Calculated properties

When Y3AlN4 in P-43m is calculated with DFT-PBE, the crystal density is 4.484 g/cm3, the nearest-neighbor distance averaged over all atoms is 2.094 Å, the unit-cell parameter a is 5.059 Å and the average of the 4 shortest interatomic distances from the Al site is 1.992 Å.
When hexagonal B₂NP in P-6m2, hexagonal is calculated with rVV10, the crystal density is 2.159 g/cm3, the nearest-neighbor distance averaged over all atoms is 1.691 Å, the unit-cell parameter a is 2.929 Å, the c is 6.895 Å and the average of the 3 shortest interatomic distances from the B site is 1.691 Å.
We ran DFT (r2SCAN) on tetragonal MnO₂ in I4/m, tetragonal (AFM, alternating (001) planes) and found that its crystal density is 4.295 g/cm3 and its nearest-neighbor distance averaged over all atoms is 1.881 Å. In experiments on MnO2 (cryptomelane, α, I4/m), the density is 4230 kg/m³.
We ran DFT-PBEsol on B1 ZnO ((001)-plane biaxial strain: -0.5%) and found that its crystal density is 6.951 g/cm3, its nearest-neighbor distance averaged over all atoms is 2.126 Å, its min. O–1NN distance is 2.126 Å, its longest center-to-vertex distance in the O coordination polyhedron is 2.150 Å and its εzz (z normal to the (001) plane) is 0.604 %. In experiments on unstrained ZnO (rock salt, Fm-3m), the density is 6.91 g/cm³.
When hexagonal HfS in P6₃mc, hexagonal is calculated with DFT-PBE, the crystal density is 8.421 g/cm3, the nearest-neighbor distance averaged over all atoms is 2.476 Å, the unit-cell parameter a is 3.429 Å, the c is 8.153 Å and the minimum distance from Hf to any other atom is 2.476 Å.
When trigonal Zn₂Ga₂S₅ in P-3m1, trigonal is calculated with PBE+D3(BJ), the crystal density is 4.572 g/cm3, the nearest-neighbor distance averaged over all atoms is 2.434 Å, the unit-cell parameter a is 3.542 Å, the c is 14.39 Å and the average distance from the S site to the atoms in its nearest-neighbour shell is 2.505 Å.
When AlAs is calculated with DFT-PBEsol, the crystal density is 3.684 g/cm3, the nearest-neighbor distance averaged over all atoms is 2.462 Å, the unit-cell parameter a is 5.685 Å and the minimum distance from Al to any other atom is 2.462 Å. Measurements on it find a density of 3.732 g/cm³ (sphalerite, 293 K, X-ray density) and a = 5.662 Å (sphalerite, 298 K).
When collapsed tetragonal LaFe₂As₂ is calculated with DFT-PBEsol, the crystal density is 7.980 g/cm3, the nearest-neighbor distance averaged over all atoms is 2.467 Å, the unit-cell parameter a is 3.950 Å, the c is 10.68 Å and the average of the 16 shortest interatomic distances from the La site is 3.249 Å. In experiments on it, a = 3.938, c = 11.732 Å (polycrystal, 295 K, powder X-ray diffraction).
We ran DFT-PBEsol on K2CoSe2 in Ibam (spins alternating (010) planes) and found that its crystal density is 3.583 g/cm3 and its nearest-neighbor distance averaged over all atoms is 2.731 Å.
We ran DFT-PBE on orthorhombic RhCo in Imma, orthorhombic and found that its crystal density is 10.55 g/cm3, its nearest-neighbor distance averaged over all atoms is 2.609 Å, its unit-cell parameter a is 5.253 Å, its lattice constant b is 7.437 Å and its c is 5.218 Å.
When rhombohedral CoFe in R-3m, rhombohedral is calculated with DFT-PBEsol, the crystal density is 8.710 g/cm3, the nearest-neighbor distance averaged over all atoms is 2.484 Å, the unit-cell parameter a is 2.499 Å, the c is 12.13 Å and the minimum distance from Co to any other atom is 2.484 Å. Experiment gives CoFe (phase not stated) a density of 8.3 g/cm³ (Permendur, nominal 50% Co).
When rhombohedral AlSc₄N₅ in R-3m, rhombohedral is calculated with DFT-PBEsol, the crystal density is 4.345 g/cm3, the nearest-neighbor distance averaged over all atoms is 2.186 Å, the unit-cell parameter a is 3.110 Å, the c is 37.90 Å and the average of the 6 shortest interatomic distances from the Al site is 2.119 Å.
When Hf2Nb3N5 in R-3m is calculated with DFT-PBE, the crystal density is 10.47 g/cm3, the nearest-neighbor distance averaged over all atoms is 2.229 Å, the unit-cell parameter a is 3.166 Å, the c is 38.68 Å and the average of the 6 shortest interatomic distances from the Hf site is 2.231 Å.
We ran DFT-PBEsol on orthorhombic SiHfS₄ in Cmmm, orthorhombic and found that its crystal density is 4.813 g/cm3, its nearest-neighbor distance averaged over all atoms is 2.342 Å, its unit-cell parameter a is 8.115 Å, its lattice constant b is 8.292 Å, its c is 3.434 Å and its average of the 6 shortest interatomic distances from the Si site is 2.312 Å.
When trigonal Li₂SrMgAsPO₈ in P3, trigonal is calculated with DFT-PBEsol, the crystal density is 3.828 g/cm3, the nearest-neighbor distance averaged over all atoms is 1.776 Å, the unit-cell parameter a is 5.073 Å, the c is 7.001 Å and the average of the 12 shortest interatomic distances from the Sr site is 2.831 Å.
When rhombohedral Li₂TaNbS₆ in R3, rhombohedral is calculated with DFT-PBE, the crystal density is 4.092 g/cm3, the nearest-neighbor distance averaged over all atoms is 2.371 Å, the unit-cell parameter a is 6.314 Å, the c is 16.93 Å and the average of the 4 shortest interatomic distances from the S site is 2.532 Å.
When trigonal Ga₂AlP₃ in P-3m1, trigonal is calculated with DFT-PBE, the crystal density is 4.239 g/cm3, the nearest-neighbor distance averaged over all atoms is 2.554 Å, the unit-cell parameter a is 3.638 Å, the c is 8.864 Å and the average of the 6 shortest interatomic distances from the Ga site is 2.583 Å.
When Cu3Au-type Pt₃Zn (uniaxially strained by +3% along [001]) is calculated with DFT-PBEsol, the crystal density is 18.45 g/cm3, the nearest-neighbor distance averaged over all atoms is 2.709 Å, the min. Pt–1NN distance is 2.709 Å, the longest center-to-vertex distance in the Pt coordination polyhedron is 2.766 Å and the mean transverse normal strain is -1.122 %.
When B2AlSb3 in Imm2 is calculated with DFT-PBEsol, the crystal density is 5.373 g/cm3, the nearest-neighbor distance averaged over all atoms is 2.337 Å, the unit-cell parameter a is 3.877 Å, the lattice constant b is 11.77 Å, the c is 5.609 Å and the average of the 4 shortest interatomic distances from the B site is 2.306 Å.
When Mg3PAs in Cmme is calculated with DFT-PBE, the crystal density is 2.597 g/cm3, the nearest-neighbor distance averaged over all atoms is 2.624 Å, the unit-cell parameter a is 8.528 Å, the lattice constant b is 8.769 Å, the c is 6.115 Å and the average distance from the Mg site to the atoms in its nearest-neighbour shell is 2.752 Å.
When Mg3Au in P63/mmc is calculated with DFT (r2SCAN), the crystal density is 5.627 g/cm3, the nearest-neighbor distance averaged over all atoms is 2.728 Å, the unit-cell parameter a is 4.667 Å, the c is 8.443 Å and the average of the 11 shortest interatomic distances from the Au site is 2.909 Å. Measurements on Mg3Au (P63/mmc) find a = 4.64, c = 8.46 Å (DO18).
We ran DFT-PBE on WZ InP and found that its crystal density is 4.581 g/cm3, its nearest-neighbor distance averaged over all atoms is 2.577 Å, its unit-cell parameter a is 4.206 Å, its c is 6.900 Å and its average of the 4 shortest interatomic distances from the P site is 2.580 Å. When InP (F-43m) is measured, the density is 4.787 g/cm³ (300 K). When InP (P63mc) is measured, a = 4.142, c = 6.801 Å (nanostructure, X-ray diffraction).
We ran DFT-PBEsol on monoclinic MgCdZn₂Se₄ in Cm, monoclinic and found that its crystal density is 4.889 g/cm3, its nearest-neighbor distance averaged over all atoms is 2.485 Å, its unit-cell parameter a is 15.17 Å, its lattice constant b is 4.111 Å, its c is 7.157 Å and its conventional unit-cell parameter β is 117.4 degrees.
When rhombohedral Li₄AgCuAs₂ in R3m, rhombohedral is calculated with DFT-PBE, the crystal density is 4.936 g/cm3, the nearest-neighbor distance averaged over all atoms is 2.617 Å, the unit-cell parameter a is 4.360 Å, the c is 21.40 Å and the average of the 14 shortest interatomic distances from the As site is 2.850 Å.